Calculated properties

r2SCAN gives clinohedrite (CaZnSiO4·H2O) a heat of formation of -2.29 eV atom⁻¹.
r²SCAN+rVV10 gives cubic KAg3ZrTe4 [No. 215] a volume of 34.9 Å³ per atom.
r²SCAN+rVV10 predicts that PbSb2O6-type SrSb2O6 has a modulus of rigidity of 52 GPa and an elastic modulus (E) of 133 GPa.
r2SCAN predicts that orthorhombic CaBe(CO3)2 [No. 20] has a density of 2.14 g/cc, an E_hull (compound itself excluded from the hull) of 28 meV per atom and a cohesive energy per atom of 6.03 eV atom⁻¹.
r2SCAN gives pyrite-type PtP2 [No. 205] an ε∞ (r2SCAN) of 16.41.
r2SCAN gives tetragonal Na4NpO5 [No. 87] a magnetic moment of 0.00 μ_B/atom.
r²SCAN+U fit to orders, mean field predicts that BaFe2O4 [Ima2] (transition: Néel) has a mean-field Néel temperature T_N from energy mapping of 1286 K.
r²SCAN+rVV10 predicts that monoclinic BiHgO2I [No. 15] has a heat of formation of -0.84 eV atom⁻¹.
r²SCAN+rVV10 predicts that monoclinic Ag2CO3 has a volume of 12.1 Å³ per atom. In the lab, Ag2CO3 (P21/m) shows a volume of 12.57 Å³/atom (diffraction).
PBE predicts that hexagonal Eu(OH)Cl [No. 186] has a volume of 19.2 Å³ per atom.
r2SCAN gives BeSc(OH)5 [Cc] an ε∞ (r2SCAN) of 2.79.
PBE gives cubic V5Pd [No. 216] a magnetic moment of 0.29 μ_B/atom.
r²SCAN+U+rVV10 gives rutile VO2 [No. 136] a heat of formation of -2.46 eV atom⁻¹. When VO2 (P42/mnm) is measured, the formation enthalpy is -713 kJ/mol, or -2.46 eV/atom (tetragonal).
r²SCAN+rVV10 predicts that tetragonal Cs4Si5P4S6 [No. 82] has a magnetic moment of 0.00 μ_B/atom.
r2SCAN gives orthorhombic EuIrSb [No. 62] a bulk modulus of 106 GPa.
r2SCAN predicts that tetragonal Co2Be9Si [No. 115] has a density of 3.90 g/cc and a cohesive energy per atom of 4.25 eV atom⁻¹.
r2SCAN predicts that rhombohedral Pb3WO6 [No. 148] has a volume of 16.6 Å³ per atom.
r²SCAN+rVV10 predicts that orthorhombic K3NaNi2As4 [No. 59] has a density of 3.85 g/cc, an E_hull (compound itself excluded from the hull) of -6 meV per atom and a cohesive energy per atom of 3.12 eV atom⁻¹.
r2SCAN gives BaCdGeS4 [I-4] a modulus of rigidity of 17 GPa and an elastic modulus (E) of 44 GPa.
PBEsol+DMFT at 600 K with a fixed double counting predicts that rhombohedral MgMn3CoNi3 [No. 166] (double counting: fixed, kelvin: 600) has a smaller of the magnetic-ion shares of the valence and conduction band edge states in DMFT, taken as 0 when no gap exists or a wide band sets it of 0.0 %.
r2SCAN gives Si3O4F4 [I-42d] an ε∞ (r2SCAN) of 1.25.
derived from G0W0 with the Bethe-Salpeter equation (from r²SCAN) gives monoclinic Rb2SiS3 [No. 12] a computed absolute offset of the optical energy gap from 3.9 eV of 0.08 eV.
r2SCAN gives tetragonal Al2ReN4 [No. 82] a volume of 12.9 Å³ per atom.
r²SCAN+U gives Na5Fe4O9 [Imm2] a volume of 13.9 Å³ per atom.